Q: What does DFT-HSE06 give for AgCeGe (P6_3mc, #186)?
A: The maximum local spin moment is 0.996 μB.
Measurements on AgCeGe (P63mc) find an ordered moment of 1.6 μB (for Ce, neutron powder diffraction).

Q: What does DFT-HSE06 give for Al2Ga3As4Sb (R3m, #160)?
A: The calculated minimum direct energy gap is 0.636 eV.